Simulation summary

HSE06 gives CdGa4Bi4Se (R3m) a volume of 31.5 Å³ per atom.
PBEsol predicts that PtS (platinum(II) sulfide) (P4$_2$/mmc) (-1.5% uniaxial strain along [100]) has a volume of 18.1 Å³ per atom. When unstrained PtS (P42/mmc) is measured, the volume is 18.36 Å³/atom (diffraction).